DFT results

According to hybrid DFT (HSE06), Ge4SSe2Te (Pm, No. 6) (+1.5% [010]/[100] shear strain) has a computed direct gap Eg,dir of 1.171 eV.

At the hybrid DFT (HSE06) level, baddeleyite (ZrO2) (+4.5% [010]/[100] shear strain) shows a computed direct gap Eg,dir of 5.343 eV, an E_strain of 9.739 meV per atom and a stress in shear of 5.874 GPa. Experiment gives unstrained ZrO2 (monoclinic, P21/c) a smallest direct gap of 5.3 eV (electron energy loss spectroscopy).

At the DFT (LDA) level, AsCl5 (C2/m, No. 12) (pressurized to 2 GPa) shows a computed direct gap Eg,dir of 1.028 eV.

At the DD-RSH-CAM level, Ga2Al2NP3 (Cm, No. 8) ((100) in-plane biaxial strain of -1%) shows a computed direct gap Eg,dir of 1.172 eV.

At the HSE06+D3(BJ) level, C5H4P2O3Te2 (P-1, No. 2) shows a computed direct gap Eg,dir of 1.852 eV and a hole conductivity effective mass (directional harmonic mean) of 1.313 m_e.

At the HSE06+D3 level, Ne (Fm-3m, No. 225) shows a computed direct gap Eg,dir of 14.71 eV, a Hill shear modulus of 2.29 GPa, a Hill-averaged Young's modulus of 5.95 GPa, a C11 of 6.92 GPa, a C12 of 4.02 GPa and a C44 of 3.10 GPa. Experimentally, Ne (Fm-3m) has a band gap of 21.58 eV (at an unstated temperature, by optical transmission, on a film).

At the DFT (LDA) level, C4H6N4O3S2 (P-1, No. 2) shows a computed direct gap Eg,dir of 3.334 eV.

According to HSE06+D3(BJ), α-SeO2 has a computed direct gap Eg,dir of 5.296 eV and a median optical excitation energy of 8.534 eV.

According to DD-RSH-CAM, Ba3SnO5 (P-43m, No. 215) has a computed direct gap Eg,dir of 3.838 eV.

According to WC, Pb2BiTaO6 (C2/m, No. 12) has a computed direct gap Eg,dir of 2.119 eV.

At the HSE12s level, Sr2BiAsO2Te3 (Cm) (on the lattice of Sr2BiSbO2Te3) shows a computed direct gap Eg,dir of 1.419 eV.

At the DFT (LDA) level, SnS2 (R-3m) shows a computed direct gap Eg,dir of 1.277 eV. As measured, SnS2 (CdI2 type (C6), P-3m1) has a smallest direct gap of 2.88 eV (direct transition, optical absorption).

According to rev-vdW-DF2, C2F6Se (P21/m, No. 11) (keeping the C2F6S lattice) has a computed direct gap Eg,dir of 0.851 eV.

According to r²SCAN+D3(BJ), NaLiV2Se3S (C2/m, No. 12) ((001) in-plane biaxial strain of +1.5%) has a computed direct gap Eg,dir of 0.636 eV.

According to TASK, MgB2GeO6 (R-3) has a computed direct gap Eg,dir of 6.707 eV.

At the hybrid DFT (HSE06) level, CBr2S4 (Pna21, No. 33) shows a computed direct gap Eg,dir of 2.927 eV and a hole conductivity effective mass (directional harmonic mean) of 1.847 m_e.

According to hybrid DFT (HSE06), Ba3Mg2Cu2Sb4 (P-3m1, No. 164) has a computed direct gap Eg,dir of 1.256 eV and a hole conductivity effective mass (directional harmonic mean) of 0.165 m_e.

At the GW (G0W0@r²SCAN) level, Bi3SbSe2Te4 (Pm, No. 6) ((010) in-plane biaxial strain of -2%) shows a computed direct gap Eg,dir of 0.355 eV.

According to HSE06+D3(BJ), SbPOCl8 (Pnma, No. 62) (pressurized to 1.5 GPa) has a computed direct gap Eg,dir of 3.374 eV.

According to DFT (r2SCAN), Na3Sc3Ga2N6 (P-6, No. 174) has a computed direct gap Eg,dir of 0.431 eV.

According to DFT (r2SCAN), BeCd3Te4 (I-42m, No. 121) (+1.12% [100]/[001] shear strain) has a computed direct gap Eg,dir of 1.636 eV.

At the DD-r²SCANH level, Cs2RbAsF6 (Fm-3m) shows a computed direct gap Eg,dir of 8.095 eV.

According to CAM-B3LYP, orthorhombic SrZrO3 (Pnma, No. 62) (+1.2% strain applied along the [100] axis) has a computed direct gap Eg,dir of 8.594 eV, an E_strain of 1.394 meV per atom and a longitudinal stress in uniaxial tension (+) or compression (−) of 2.684 GPa.

According to SCAN, stannite Cu2ZnGeS4 (I-42m) has a computed direct gap Eg,dir of 0.750 eV. Measurements on it find a band gap of 2.25 eV (stannite, 300 K, direct).